* IrCr (P4/mmm), cell parameters taken from VIr: WC+SOC net magnetic moment 0.00 μB per atom
* SnCo₂Hf (P4₂/mmc), (100)-layered antiferromagnetic order: r²SCAN (remark: doubtful) net magnetic moment 0.00 μB per atom [experiment: SnCo2Hf (Fm-3m): saturation moment per atom 0.5025 μB (polycrystal, SQUID magnetometry)]